Simulation summary

At the MACE-MPA-0 (machine-learned potential) level, Pb3Mg2Se5 (space group R-3m) (biaxially strained by -1% in the (11-20) plane) shows a volume of 26.0 Å³/atom. According to rev-vdW-DF2, BiAs2Te3 (space group P-3m1) (+3.6% shear strain between [1-100] and [0001]) has a calculated band gap of 0.00 eV. At the r2SCAN meta-GGA level, BaAu2AlSn (space group P4/nmm) (P = 1.5 GPa) shows a volume of 24.0 Å³/atom. According to PBEsol+D3(BJ), LaZnSi2 (space group P21/m) (+1.5% uniaxial strain along [100]) has a density of states within about 0.2 eV of the Fermi level of 0.366 states/eV per atom. According to TM, Mg4Sn3 (space group Immm) has a calculated band gap of 0.00 eV. According to DFT (PBEsol), Li2Ba2BiSb (space group Imma) has a volume of 30.6 Å³/atom. According to HSE06 hybrid DFT, L12 Ni3Fe (biaxially strained by +1.5% in the (111) plane) has a net moment of 1.52 μB/atom. When unstrained Ni3Fe (Cu3Au type, Pm-3m) is measured, the saturation moment per atom is 1.2 μB (ordered, approximate). According to PBEsol0, sinoite (Si2N2O) (strained +1.2% in shear between [100] and [010]) has a calculated band gap of 7.25 eV. At the OFR2 level, NiCo2CuAl4 (space group R-3m) (remark: doubtful: it includes the strain energy of another functional's geometry) shows an energy of formation of -0.49 eV/atom. According to HSE06+D3, As2S2Se (space group R3m) (+0.5% biaxial strain in the (0001) plane) has a calculated smallest direct gap of 1.221 eV, a hole mass (harmonic mean over directions) of 0.475 m_e, an energy relative to the unstrained cell of 0.498 meV/atom and a mean in-plane stress, positive in tension of 0.778 GPa. According to HSE06 hybrid DFT, Lu2C (space group R-3m) has an elastic constant C13 of 22.37 GPa, an elastic constant C33 of 142.9 GPa, an elastic constant C44 of 28.86 GPa, a Poisson's ratio (Hill average) of 0.236, a longitudinal speed of sound in a polycrystal of 3.909 km/s and a transverse speed of sound in a polycrystal of 2.298 km/s. According to HSE06 hybrid DFT, Mn2NiO8 (space group P-3) (spins 120° spiral) (remark: doubtful: the k-mesh, or the interpolation on it, may be too coarse) has an energy relative to the parallel start of 7.458 meV per Ni atom. According to HSE06 hybrid DFT, SrSiCl6 (space group Fm-3m) has an energy of formation of -1.54 eV/atom. At the PET-OMat-S (machine-learned potential) level, LaPtNiIn2 (space group P4/nmm) (remark: without LO-TO splitting) shows a top optical phonon of 213 cm-1. At the DFT (PBEsol) level, ordered Cd0.75Hg0.25S (space group Amm2) (biaxially strained by -0.75% in the (010) plane) shows a mean electron mass of 0.10 m_e. According to DFT (PBEsol), Cu2ZnSiSe4 (space group Pmn21) (at 1.5 GPa) has an onset of strong absorption (10 per μm) of 2.261 eV, a reflectance at 589 nm of 31.81 %, a refractive index at 589 nm of 3.553, an extinction coefficient at 589 nm of 0.336, a refractive index at 193 nm of 2.003 and an extinction coefficient at 193 nm of 2.180. At the DFT (PBEsol) level, Hg4Zn2SeTe5 (space group Cm) shows an energy of formation of -0.22 eV/atom. According to rev-vdW-DF2, PICl6 (space group P-421m) has a volume of 30.7 Å³/atom. At the rVV10 level, MoVPt2Se8 (space group P2/m) shows an energy of formation of -0.33 eV/atom. At the WC level, CrVTiN3 (space group P3m1) (remark: not the ground state; doubtful: it includes the strain energy of another functional's geometry) shows an energy of formation of -1.25 eV/atom. At the r²SCAN+D3(BJ) level, C10H6S2 (space group P-1) (P = 4 GPa) shows a longest distance from H to its first shell of neighbours of 1.079 Å and a change in volume of -15.90 %. According to r2SCAN meta-GGA, Pt2Cu7 (space group Immm) has a density of states within about 0.2 eV of the Fermi level of 0.434 states/eV per atom, a shear modulus (Hill average) of 57.40 GPa, a Young's modulus (Hill average) of 155.8 GPa, a Poisson's ratio (Hill average) of 0.357, a longitudinal speed of sound in a polycrystal of 4.573 km/s and a transverse speed of sound in a polycrystal of 2.154 km/s. At the PET-OMAD-S (machine-learned potential) level, Mg2HgBN3 (space group I4/mmm) (remark: without LO-TO splitting) shows a top optical phonon of 1689 cm-1. According to RPA@r²SCAN, CsBiSe2 (space group R3m) (remark: doubtful: it includes the strain energy of another functional's geometry) has an energy of formation of -0.88 eV/atom. According to r2SCAN meta-GGA, La2RhPt3Si4 (space group P-4m2) has an energy of formation of -1.20 eV/atom. At the HSE06+D3 level, C6H14N4O6 (space group P21/c) (biaxially strained by +3% in the (100) plane) shows a lattice constant a of 4.833 Å, a lattice constant b of 10.71 Å, a lattice constant c of 10.47 Å, a density of 1.501 g/cm³, a mean distance to the nearest neighbour of 1.101 Å and a shortest distance from C to its first shell of neighbours of 1.086 Å. Measurements on C6H14N4O6 (P21/c) find a = 5.143, b = 10.55, c = 10.31 Å (single crystal, 295 K, single-crystal X-ray diffraction, on the paper's own axes). At the HSE06+D3 level, CuNCO (space group Cmcm) (P = 8 GPa) shows a calculated smallest direct gap of 3.039 eV and a hole mass (harmonic mean over directions) of 1.031 m_e. At the MACE-MPA-0 (machine-learned potential) level, Cd4SnS5 (space group R-3m) shows an elastic constant C44 of 29.93 GPa, a Poisson's ratio (Hill average) of 0.326, a longitudinal speed of sound in a polycrystal of 4.302 km/s, a transverse speed of sound in a polycrystal of 2.188 km/s and an elastic Debye temperature of 262.0 K. According to SCAN+rVV10, Cd5SSeTe3 (space group R3m) has a calculated smallest direct gap of 0.403 eV. According to SOGGA, SrCd2Hg6 (space group Immm) has a density of states within about 0.2 eV of the Fermi level of 0.336 states/eV per atom. At the DFT (PBEsol) level, CaLiBi (space group P4/nmm) shows a lowest optical phonon at the zone centre (negative if imaginary) of 56.71 cm⁻¹. According to r2SCAN meta-GGA, MoTi4N5 (space group I4/mmm) has a density of 6.181 g/cm³, a mean distance to the nearest neighbour of 2.112 Å, a lattice constant a of 3.004 Å, a lattice constant c of 21.28 Å and a mean distance from the Mo site to its 6 nearest neighbours of 2.142 Å.